Simulation summary

Formula	Symmetry	Method	Average volume per atom [Å³ per atom]	observed
CsTa(PO4)2	R-3, #148	DFT (r2SCAN)	16.6	-
Rh<sub>3</sub>Y<sub>2</sub>Si	P6<sub>3</sub>/mmc, No. 194	r2SCAN+rVV10	17.0	-
LiBaP	P-6m2	DFT (r2SCAN)	25.4	-
CdPd<sub>5</sub>As	P4/mmm, No. 123	r2SCAN+rVV10	15.9	-
InBi<sub>2</sub>PSe<sub>3</sub>	R3m, No. 160	rev-vdW-DF2	28.5	-
Cd<sub>2</sub>Pt<sub>2</sub>Ba	I4/mmm, No. 139	r2SCAN+rVV10	23.4	-
Bi<sub>2</sub>ClF<sub>5</sub>	Cm, No. 8	optB86b-vdW	16.5	-
orthorhombic zinc monoarsenide	-	r2SCANh	19.4	volume 19.49 Å³/atom (300 K, diffraction)